[DFT (r2SCAN)] cubic Li2ZnCl4 (Fd-3m) (remark: without LO-TO splitting): maximum zone-center phonon frequency (no LO-TO splitting) = 363 cm^-1 [experiment: highest zone-centre phonon = 291 cm⁻¹ (powder, FT-Raman spectroscopy)]
[DFT (r2SCAN)] tetragonal AgBi2CuO2S2 (P-4m2) (remark: has imaginary modes; without LO-TO splitting): maximum zone-center phonon frequency (no LO-TO splitting) = 443 cm^-1
[r²SCAN+U] SrCoNbO5 (C2/c) (remark: has imaginary modes; without LO-TO splitting): maximum zone-center phonon frequency (no LO-TO splitting) = 871 cm^-1
[DFT (r2SCAN)] triclinic Sr6Ta2O11 (P1) (remark: without LO-TO splitting): maximum zone-center phonon frequency (no LO-TO splitting) = 797 cm^-1
[DFT (r2SCAN)] monoclinic HgBeS2 (Cm) (remark: without LO-TO splitting): maximum zone-center phonon frequency (no LO-TO splitting) = 547 cm^-1
[r²SCAN+rVV10] triclinic (UO2)2(C2O4)(OH)2·2H2O (P-1) (remark: without LO-TO splitting): maximum zone-center phonon frequency (no LO-TO splitting) = 3537 cm^-1
[DFT (r2SCAN)] A15 V3Ir (Pm-3n) (remark: without LO-TO splitting): maximum zone-center phonon frequency (no LO-TO splitting) = 343 cm^-1
[r²SCAN+rVV10] hexagonal W2MoTe6 (P-6m2) (remark: without LO-TO splitting): maximum zone-center phonon frequency (no LO-TO splitting) = 292 cm^-1
[DFT (r2SCAN)] ThMn12-type TiBe12 (remark: without LO-TO splitting): maximum zone-center phonon frequency (no LO-TO splitting) = 860 cm^-1
[r²SCAN+rVV10] triclinic Ba4Si2Te5Se3 (P1) (remark: without LO-TO splitting): maximum zone-center phonon frequency (no LO-TO splitting) = 410 cm^-1
[DFT (r2SCAN)] orthorhombic Sr3MgGeN4 (Pnna) (remark: without LO-TO splitting): maximum zone-center phonon frequency (no LO-TO splitting) = 655 cm^-1
[DFT (r2SCAN)] orthorhombic Ca5Al2P6 (Pbam) (remark: without LO-TO splitting): maximum zone-center phonon frequency (no LO-TO splitting) = 448 cm^-1
[DFT (r2SCAN)] orthorhombic FeAl6 (Cmcm) (remark: without LO-TO splitting): maximum zone-center phonon frequency (no LO-TO splitting) = 466 cm^-1
[DFT (r2SCAN)] hexagonal Sm3CuSiS7 (P63) (remark: without LO-TO splitting): maximum zone-center phonon frequency (no LO-TO splitting) = 557 cm^-1
[r²SCAN+rVV10] monoclinic NiAu2(NH3)2(CN)4 (C2/c) (remark: without LO-TO splitting): maximum zone-center phonon frequency (no LO-TO splitting) = 3559 cm^-1
[r²SCAN+U] monoclinic MgMnP4O12 (C2/c) (remark: without LO-TO splitting): maximum zone-center phonon frequency (no LO-TO splitting) = 1336 cm^-1